Calculated properties

When Hg2ZnTe3 in C2 is calculated with GGA-PBE, the lattice parameter a is 7.513 Å, the unit-cell parameter c is 10.34 Å, the crystal density is 7.476 g/cc, the mean nearest-neighbour distance is 2.710 Å and the average distance from Zn to its 4 nearest neighbors is 2.719 Å.
When HfTaC2 in R-3m is calculated with r²SCAN, the lattice parameter a is 3.215 Å and the unit-cell parameter c is 31.49 Å.
We ran GGA-PBEsol on the Fe_Mo defect in WMoSi4 in C2/m (Fe doping level: 16.7%) and found that its lattice parameter a is 8.415 Å, its b lattice parameter is 3.190 Å, its unit-cell parameter c is 6.378 Å, its mean dopant–neighbour distance over the 10 closest atoms is 2.568 Å and its per-atom volume change ΔV/V0 is -0.805 %.
We ran GGA-PBE on the P_Se defect (next to 4 Hg) in HgZn2S2Se in P3m1 (1/6 substitution) and found that its lattice parameter a is 3.980 Å, its unit-cell parameter c is 20.18 Å, its mean dopant–neighbour distance over the 4 closest atoms is 2.445 Å and its per-atom volume change ΔV/V0 is -1.373 %.
When the O_Cl defect in β-hafnium nitride chloride (12.5% O-doped, at a (0001) biaxial strain of +1.6% (ordered structure's axes)) is calculated with PBE+D3(BJ), the lattice parameter a is 3.631 Å, the unit-cell parameter c is 27.33 Å, the mean dopant–neighbour distance over the 6 closest atoms is 2.389 Å and the per-atom volume change ΔV/V0 is -0.036 %.
We ran GGA-PBEsol on Zn substituting for Mg in MgAg in R-3m (25% Zn) and found that its lattice parameter a is 2.961 Å, its unit-cell parameter c is 13.64 Å, its mean dopant–neighbour distance over the 12 closest atoms is 2.903 Å and its per-atom volume change ΔV/V0 is -4.570 %.
When the N_O defect (next to 2 Al, 1 Ga and 1 Zn) in Zn2GaAl3O8 in R-3m (1/16 substitution) is calculated with GGA-PBEsol, the lattice parameter a is 5.747 Å, the unit-cell parameter c is 14.33 Å, the mean dopant–neighbour distance over the 4 closest atoms is 1.947 Å and the per-atom volume change ΔV/V0 is 0.472 %.
We ran GGA-PBE on a (11-20)-oriented film of HgIn (~7 Å thick) and found that its lattice parameter a is 5.015 Å, its b lattice parameter is 6.426 Å, its mean nearest-neighbour distance is 3.076 Å and its z_max − z_min of the atomic positions is 5.769 Å.
We ran r²SCAN on CdZn2S2Se in P3m1 and found that its lattice parameter a is 3.956 Å, its unit-cell parameter c is 9.918 Å, its crystal density is 4.771 g/cc, its mean nearest-neighbour distance is 2.402 Å and its shortest interatomic distance d_min is 2.332 Å.
We ran GGA-PBEsol on the Cl_O defect (next to 2 Ti) in barium titanate in Amm2 (Cl doping level: 5.56%) and found that its lattice parameter a is 4.200 Å, its b lattice parameter is 5.600 Å, its unit-cell parameter c is 5.608 Å, its mean dopant–neighbour distance over the 2 closest atoms is 2.340 Å and its per-atom volume change ΔV/V0 is 4.010 %.
We ran GGA-PBEsol on the Au_Os defect in A15 Mo3Os (1/8 substitution) and found that its lattice parameter a is 4.950 Å, its mean dopant–neighbour distance over the 12 closest atoms is 2.810 Å and its per-atom volume change ΔV/V0 is 0.463 %.
We ran GGA-PBE on Sn3PtTe8 in P-3m1 and found that its lattice parameter a is 4.216 Å, its unit-cell parameter c is 23.54 Å, its crystal density is 7.204 g/cc, its mean nearest-neighbour distance is 2.961 Å and its shortest interatomic distance d_min is 2.756 Å.
When the Pb_In defect (site 1 of 3) in In3GaSe4 in P3m1 (Pb doping level: 8.33%) is calculated with PBE+D3(BJ), the lattice parameter a is 3.984 Å, the unit-cell parameter c is 16.68 Å, the mean dopant–neighbour distance over the 4 closest atoms is 2.851 Å and the per-atom volume change ΔV/V0 is 1.623 %.
When Cl substituting for S in ZnCd3S4 in P-43m (1 in 16) is calculated with GGA-PBE, the lattice parameter a is 5.849 Å, the mean dopant–neighbour distance over the 4 closest atoms is 2.776 Å and the per-atom volume change ΔV/V0 is 2.173 %.
We ran GGA-PBE on the Fe_Si defect (site 1 of 2) in alpha-silicon nitride (1/12 substitution) and found that its lattice parameter a is 7.844 Å, its unit-cell parameter c is 5.704 Å, its mean dopant–neighbour distance over the 4 closest atoms is 1.867 Å and its per-atom volume change ΔV/V0 is 1.857 %.
When Ta2Se in P4/nmm is calculated with GGA-PBEsol, the lattice parameter a is 3.359 Å, the unit-cell parameter c is 9.852 Å, the crystal density is 13.17 g/cc, the mean nearest-neighbour distance is 2.713 Å and the shortest interatomic distance d_min is 2.664 Å. When it is measured, a = 3.375, c = 9.832 Å.
We ran GGA-PBEsol on wurtzite gallium nitride in P63mc and found that its lattice parameter a is 3.183 Å, its unit-cell parameter c is 5.186 Å, its crystal density is 6.112 g/cc, its mean nearest-neighbour distance is 1.946 Å and its shortest interatomic distance d_min is 1.946 Å. In experiments on GaN (P63mc), a = 3.189, c = 5.186 Å (wurtzite, quoted experimental value) and the density is 6.1 g/cm³ (wurtzite, 300 K).
When a sheet of B2PN is calculated with GGA-PBE, the lattice parameter a is 2.897 Å, the mean nearest-neighbour distance is 1.564 Å, the z_max − z_min of the atomic positions is 0.000 Å, the average distance from N to its 3 nearest neighbors is 1.523 Å and the average distance from P to its 3 nearest neighbors is 1.812 Å.
We ran GGA-PBE on the Fe_Co defect in CoNiF4 in Cmmm (1/4 substitution) and found that its lattice parameter a is 6.676 Å, its b lattice parameter is 6.710 Å, its unit-cell parameter c is 3.158 Å, its mean dopant–neighbour distance over the 6 closest atoms is 2.043 Å and its per-atom volume change ΔV/V0 is 0.610 %.
When Sr substituting for Ca (4-fold site) in Ca2Sn in Pnma (1 in 16) is calculated with GGA-PBE, the lattice parameter a is 7.698 Å, the b lattice parameter is 5.194 Å, the unit-cell parameter c is 9.667 Å, the mean dopant–neighbour distance over the 4 closest atoms is 3.281 Å and the per-atom volume change ΔV/V0 is 0.491 %.
When the Se_N defect in γ-germanium nitride (1/16 substitution) is calculated with GGA-PBEsol, the lattice parameter a is 8.400 Å, the mean dopant–neighbour distance over the 4 closest atoms is 2.393 Å and the per-atom volume change ΔV/V0 is 6.349 %.
When In5P4As in Imm2 is calculated with GGA-PBE, the lattice parameter a is 4.247 Å, the b lattice parameter is 21.23 Å, the unit-cell parameter c is 5.999 Å, the crystal density is 4.745 g/cc, the mean nearest-neighbour distance is 2.589 Å and the shortest interatomic distance d_min is 2.579 Å.
When PdAu in R-3m is calculated with GGA-PBEsol, the lattice parameter a is 2.820 Å, the unit-cell parameter c is 13.71 Å, the crystal density is 16.00 g/cc, the mean nearest-neighbour distance is 2.806 Å and the shortest interatomic distance d_min is 2.806 Å.
We ran GGA-PBE on dibarium nitride in R-3m and found that its lattice parameter a is 4.025 Å, its unit-cell parameter c is 22.77 Å, its crystal density is 4.501 g/cc, its mean nearest-neighbour distance is 2.761 Å and its shortest interatomic distance d_min is 2.761 Å. When it is measured, a = 4.029, c = 22.425 Å (293 K).